## TlCdFBr2 (P2_1/m), atomically thin sheet, N = 2 layers
HSE06 results
calculated E_g^dir: 4.256 eV

## WTiO4 (P2_1), (001) surface plane, 15.2 Å thick film
r²SCAN results
calculated E_g^dir: 0.289 eV

## Ge3Si (P2_1/m), (100) surface plane, 13.7 Å film with H-terminated surfaces
HSE06 results
calculated E_g^dir: 1.298 eV
surface formation energy with respect to the bulk and H2 molecules: 0.263 J m-2

## Mg2SSe (Pmmn), (100) surface plane, 5.6 Å thick film
HSE06@PBE results
calculated E_g^dir: 1.400 eV

## cadmium metagermanate (CdGeO3) (C2/c)
PBEsol+D3(BJ) results
calculated E_g^dir: 1.664 eV

## Sb2SeTe2 (P2/m)
HSE12 results
calculated E_g^dir: 0.615 eV
experiment: Sb2SeTe2 (alloy, R-3m): band gap 0.42 eV (98 K, FTIR)

## ZnBi2O4 (C2/m), (010) surface, 8.5 Å film
HSE12s+SOC results
calculated E_g^dir: 3.245 eV

## MgCd4Te5 (R3m), (11-20) surface plane, 6.9 Å thick film
SG4 results
calculated E_g^dir: 1.689 eV

## CsAcS2 (R3m), (11-20) surface, 6.6 Å film
r2SCAN+rVV10 results
calculated E_g^dir: 2.469 eV

## RbAu2AsS4 (I222), (001) surface plane, 8.6 Å thick film
HISS results
calculated E_g^dir: 3.305 eV

## In4GaAs4Sb (Cm)
HISS results
calculated E_g^dir: 0.531 eV

## K4AgCl5 (I4)
N12-SX results
calculated E_g^dir: 4.540 eV

## In2GaAl2As5 (Imm2), (010) surface plane, 8.3 Å thick film
LDA results
calculated E_g^dir: 1.178 eV

## β-tellurium(VI) oxide, (10-10) surface plane, 7.2 Å thick film
LDA results
calculated E_g^dir: 0.950 eV

## BaHgAsF (P4/nmm), (100) surface plane, 4.4 Å thick film
HSE06 results
calculated E_g^dir: 1.155 eV

## WMoS3Se (P2/m), atomically thin sheet, thickness 1 layer
HSE06+D3 results
calculated E_g^dir: 2.203 eV
directionally averaged hole effective mass (harmonic mean): 0.441 m₀